SrV2O5 (No. 59) was studied in HISS (remark: doubtful), where its hole mass (harmonic mean over directions) equals 5.555 m_e.

Cd2SnGeP2Bi2 (No. 5) was studied in vdW-DF-C09, where its volume equals 30 Å³/atom.

Within r2SCAN, V2MoSi2 (No. 127) is found to have a density of 6.294 g/cm³, a mean distance to the nearest neighbour of 2.432 Å, a lattice constant a of 6.436 Å, a lattice constant c of 3.236 Å and a mean distance from the V site to its 6 nearest neighbours of 2.497 Å.

Within HSE06, Mg2PbZnTe4 (No. 8) is found to have a theoretical band gap of 1.7 eV.

LaZrAgN (Cmcm) (-2% biaxial strain in the (100) plane) was studied in r2SCAN-L, where its density of states within about 0.2 eV of the Fermi level equals 0.627 states/eV per atom.

HfPt3Si4 (No. 6) was studied in r2SCAN (remark: doubtful: it includes the strain energy of another functional's geometry), where its energy of formation equals -0.6 eV/atom.

Al6MoO12 (No. 148) was studied in B1WC, where its theoretical smallest direct gap equals 3.953 eV.

TiMnIrPd (P42/mmc) was studied in PBEsol (remark: without LO-TO splitting), where its top optical phonon equals 295 cm-1.

PtSnSe3 (No. 12) (using the PdSnSe3 cell parameters) was studied in HSE06, where its theoretical band gap equals 1.6 eV.

L12 Pt3Ag (+2.25% [111] uniaxial strain, lateral dimensions fixed) was studied in r2SCAN, where its mean distance to the nearest neighbour equals 2.809 Å, its shortest distance from Ag to its first shell of neighbours equals 2.809 Å and its longest distance from Ag to its first shell of neighbours equals 2.851 Å.

Within rev-vdW-DF2, Hf2TaSe6 (No. 148) (-1.6% (0001) biaxial strain) is found to have a volume of 23 Å³/atom.

Within AK13, Rb2Al2Se3S (No. 1) is found to have a theoretical band gap of 4.9 eV.

Co2NiSiO4 (No. 42) was studied in r2SCAN, where its net moment equals 0.8 μB/atom.

Ga2STe2 (No. 44) (-1.5% (100) biaxial strain) was studied in LDA, where its hole mass (harmonic mean over directions) equals 0.273 m_e.

HgZn3S2Te2 (R3m) was studied in HSE06, where its theoretical smallest direct gap equals 0.171 eV.

Pt2In (No. 194) (-1% (0001) biaxial strain) was studied in WC, where its volume equals 17 Å³/atom.

hexagonal SrNiO3 (P63/mmc) (at 6 GPa) was studied in PBEsol, where its hole mass (harmonic mean over directions) equals 3.130 m_e and its median energy of the optical transitions equals 3.015 eV.

Within PET-MAD-S 1.6 (machine-learned potential), Hf3TiBi2As2 (P-3m1) (P-3m1 order with 50% unlike pairs) is found to have a volume of 22 Å³/atom.

Within r2SCAN, Cu3Sn (No. 139) is found to have a volume of 14 Å³/atom. In the lab, Cu3Sn (Cmcm) shows a volume of 14.29 Å³/atom (293 K, diffraction).

ordered Mg0.5Cd0.5Te (No. 38) ([010] axis strained uniaxially by +1%) was studied in WC, where its theoretical smallest direct gap equals 1.258 eV.

Co10CuNi (No. 8) was studied in PBEsol, where its net moment equals 1.3 μB/atom.

Within r2SCAN+SOC, Ti3SiB (No. 63) is found to have a density of states within about 0.2 eV of the Fermi level of 0.642 states/eV per atom.

V5Al4 (No. 139) was studied in PBEsol, where its density of states within about 0.2 eV of the Fermi level equals 0.575 states/eV per atom.

BeHgGe2As4 (No. 121) was studied in optPBE-vdW, where its volume equals 24 Å³/atom.